{"formula": "TaSbO₃", "sg": "I-4", "xc": "a Pourbaix diagram (r²SCAN+D4, with tabulated energies of ions and oxides)", "highest atomic fraction in aqueous or gaseous species (excluding O and H atoms) at pH 1 over the potential range −0.7 to 0.7 V [%]": 50, "volume ratio of oxygen-containing solid products to the parent phase at its least stable potential between −0.7 and 0.7 V at pH 1": 0.0, "worst-case Pourbaix instability (pH = 1, E = −0.7 to 0.7 V) [eV atom⁻¹]": 0.58}